DFT results

We ran PBE on LiFeC$_{2}$O$_{6}$ (space group No. 155) (+1.5% axial strain along [0001] at fixed cross-section) and found that its largest local magnetic moment (spin contribution) is 4.023 Bohr magnetons, its elastic strain energy is 0.497 meV/atom and its uniaxial tensile stress (negative in compression) is 1.609 GPa.
We ran PBE+U on perovskite gadolinium manganite and found that its largest local magnetic moment (spin contribution) is 6.830 Bohr magnetons.
When Ba2RuPbO6 (space group P4/mmm) (+3.6% uniaxial strain along [100]) is calculated with PBE, the largest local magnetic moment (spin contribution) is 1.835 Bohr magnetons.
When Pd$_{4}$FePt$_{3}$ (space group No. 139) is calculated with PBEsol, the largest local magnetic moment (spin contribution) is 3.355 Bohr magnetons.
When CuMnO2 (space group C2/m) (+1.5% uniaxial strain along [010], other dimensions held) is calculated with PBE, the largest local magnetic moment (spin contribution) is 3.662 Bohr magnetons. In the lab, unstrained CuMnO2 (C2/m) shows an ordered moment of 3.03 μB (for Mn, 4 K, neutron powder diffraction).
We ran PBEsol on a 2D form of vanadium(III) oxybromide (VOBr) (keeping the TiOBr lattice) (remark: doubtful) and found that its largest local magnetic moment (spin contribution) is 1.529 Bohr magnetons.
We ran LDA on CuH$_{4}$CoO$_{4}$ (space group No. 2) and found that its largest local magnetic moment (spin contribution) is 2.603 Bohr magnetons.
When Ba$_{2}$MnMoO$_{6}$ (space group No. 139) is calculated with PBE (remark: not the ground state), the largest local magnetic moment (spin contribution) is 4.216 Bohr magnetons. Measurements on Ba2MnMoO6 (cubic rock-salt-ordered double perovskite, Fm-3m) find an ordered moment of 4.04 μB (powder, for Mn, neutron diffraction).
When GdRuCo$_{3}$B (space group No. 191) is calculated with PBE+U, the largest local magnetic moment (spin contribution) is 6.940 Bohr magnetons.
We ran PBE+U on BaV$_{4}$O$_{8}$ (space group No. 12) and found that its largest local magnetic moment (spin contribution) is 1.860 Bohr magnetons.
When RbCrTi$_{3}$O$_{8}$ (space group No. 8) is calculated with PBE+U, the largest local magnetic moment (spin contribution) is 2.930 Bohr magnetons.
When CdSn$_{3}$Cu$_{2}$O$_{6}$ (space group No. 99) is calculated with PBE+D3(BJ) (remark: doubtful), the largest local magnetic moment (spin contribution) is 0.121 Bohr magnetons.
When paraelectric hexagonal yttrium manganite (space group No. 194) (ferromagnetic (0001) planes stacked antiferromagnetically) is calculated with PBEsol, the largest local magnetic moment (spin contribution) is 3.623 Bohr magnetons and the energy relative to the FM-initialized state is -2.36 meV per Mn atom. As measured, YMnO3 (hexagonal, P63cm) has an ordered moment of 3.3 μB (for Mn, 10 K, neutron powder diffraction).
When MnAl$_{2}$O$_{4}$F (space group No. 145) is calculated with r2SCAN, the largest local magnetic moment (spin contribution) is 3.810 Bohr magnetons.
We ran PBEsol on MgVO$_{3}$ (space group No. 63) and found that its largest local magnetic moment (spin contribution) is 0.992 Bohr magnetons.
When manganese metagermanate (MnGeO$_{3}$) (space group No. 161) is calculated with PBEsol, the largest local magnetic moment (spin contribution) is 4.364 Bohr magnetons. As measured, MnGeO3 (orthopyroxene (enstatite type), Pbca) has an ordered moment of 4.27 μB (for Mn, 4.2 K, first Mn sublattice, neutron diffraction).
We ran SCAN on Gd2O2Se (space group P-3m1) (+1.5% uniaxial strain along [0001], other dimensions held) and found that its largest local magnetic moment (spin contribution) is 6.838 Bohr magnetons.
We ran r2SCAN on a 2D form of ferric chloride (FeCl$_{3}$) (remark: not the ground state) and found that its largest local magnetic moment (spin contribution) is 3.962 Bohr magnetons.
When ilmenite-type MnNiO$_{3}$ is calculated with PBEsol, the largest local magnetic moment (spin contribution) is 2.446 Bohr magnetons. In experiments on it, the ordered moment is 2.2 μB (for Mn, neutron diffraction).
When MnRuZn$_{3}$Sn$_{2}$ (space group No. 62) is calculated with PBE, the largest local magnetic moment (spin contribution) is 2.830 Bohr magnetons.
We ran PBE+U on ilmenite-type manganese metastannate and found that its largest local magnetic moment (spin contribution) is 4.599 Bohr magnetons.
When ilmenite nickel(II) titanate (space group No. 148) is calculated with r2SCAN, the largest local magnetic moment (spin contribution) is 1.670 Bohr magnetons. In experiments on NiTiO3 (R-3), the ordered moment is 2.25 μB (ilmenite, for Ni).
When Mo4NiP (space group P4/mcc) is calculated with PBE, the largest local magnetic moment (spin contribution) is 0.220 Bohr magnetons.
We ran HSEsol on CaMn$_{2}$Sb$_{2}$ (space group No. 164) (at 4 GPa) and found that its largest local magnetic moment (spin contribution) is 4.215 Bohr magnetons. Experimentally, CaMn2Sb2 (trigonal CaAl2Si2-type, P-3m1) at ambient pressure has an ordered moment of 2.8 μB (for Mn, neutron diffraction).
We ran PBE on MgV$_{4}$Ge$_{11}$ (space group No. 99) and found that its largest local magnetic moment (spin contribution) is 2.070 Bohr magnetons.
When Y$_{2}$FeO$_{4}$ (space group No. 61) is calculated with PBE+U, the largest local magnetic moment (spin contribution) is 3.710 Bohr magnetons.
We ran HSE06 on iron(II) sulfate (FeSO$_{4}$) (space group No. 63) (keeping the FeSeO$_{4}$ lattice) and found that its largest local magnetic moment (spin contribution) is 3.634 Bohr magnetons. When unstrained FeSO4 (orthorhombic, Cmcm) is measured, the ordered moment is 4.1 μB (for Fe, 4.2 K).
When Li$_{3}$Ti$_{4}$Cr$_{2}$O$_{13}$ (space group No. 12) is calculated with PBE+U, the largest local magnetic moment (spin contribution) is 2.640 Bohr magnetons.
We ran PBE+U on NaV$_{2}$TiF$_{11}$ (space group No. 12) and found that its largest local magnetic moment (spin contribution) is 1.880 Bohr magnetons.
We ran r2SCAN on Mg2V3O8 (space group P31c) and found that its largest local magnetic moment (spin contribution) is 1.010 Bohr magnetons.
We ran r2SCAN on Ca$_{3}$MnO$_{4}$F (space group No. 9) and found that its largest local magnetic moment (spin contribution) is 3.570 Bohr magnetons.
When RbCoRe$_{2}$O$_{8}$ (space group No. 164) is calculated with r2SCAN, the largest local magnetic moment (spin contribution) is 2.190 Bohr magnetons.